Calculations on MoRe<sub>3</sub>S<sub>3</sub>Se<sub>2</sub>Te<sub>3</sub> (Cm) with r²SCAN+D3(BJ)-ATM yield a calculated band-gap energy of 0.00 eV.
With LDA (VWN), we obtain for δ-Ni<sub>3</sub>Sb(100) (slab thickness = 8.6 Å) a calculated band-gap energy of 0.00 eV.
In the lab, MgGeO3 (Pbca) shows an optical gap of 5.68 eV (polycrystal, 295 K, diffuse reflectance). Calculations on ilmenite-type MgGeO3 (R-3) with HSE06@PBE yield a calculated band-gap energy of 5.38 eV.
With DFT-PBE, we obtain for AuLuGe (P6<sub>3</sub>mc) a calculated band-gap energy of 0.00 eV.
With RPBE+D3, we obtain for the (100) surface of Li2Sn5 (P4/mbm) (15.2 Å film) a calculated band-gap energy of 0.00 eV.
When InAs (wurtzite, P63mc) is measured, the band gap is 0.48 eV (nanostructure, 10 K, polarized photocurrent spectroscopy). Calculations on the (10-10) surface of wurtzite InAs (P63mc) (14.9 Å film) with DFT-PBEsol yield a calculated band-gap energy of 0.41 eV.
Measurements on InP (F-43m) find a band gap of 1.35 eV (cubic (-43m)). With DFT (r2SCAN), we obtain for indium monophosphide a calculated band-gap energy of 1.03 eV.
With HSE03, we obtain for Hg<sub>2</sub>Cd<sub>4</sub>SSe<sub>5</sub> (P1) a calculated band-gap energy of 0.78 eV.